With PBEsol, we obtain for cubic AuPF6 in Fm-3m an average volume per atom of 17.5 A^3/atom.

Calculations on tetragonal Al3RhCu2 in P4/mmm with PBEsol yield an average volume per atom of 13.0 A^3/atom.

Calculations on orthorhombic AgTeS2 in Pmn21 (P = 4 GPa) with r2SCAN yield an average volume per atom of 22.3 A^3/atom.

With r2SCAN, we obtain for Fe3MnNi12 in P4/mmm an average volume per atom of 10.9 A^3/atom.

With SG4, we obtain for hexagonal tungsten mononitride (WN) in P63mc an average volume per atom of 11.6 A^3/atom. In experiments on WN (P-6m2), the volume is 10.23 Å³/atom (diffraction).

With SevenNet-l3i5 (machine-learned potential), we obtain for tetragonal Ag2Pt5Zr in I4/mmm an average volume per atom of 16.8 A^3/atom.

With PET-OMat-S (machine-learned potential), we obtain for α-tungsten monocarbide (+1.5% [11-20] uniaxial strain) an average volume per atom of 10.7 A^3/atom. Measurements on unstrained WC (P-6m2) find a volume of 10.32 Å³/atom (diffraction).

With r2SCAN+D3(BJ), we obtain for YCu2Bi2Te2O4 in I4/mmm an average volume per atom of 18.0 A^3/atom.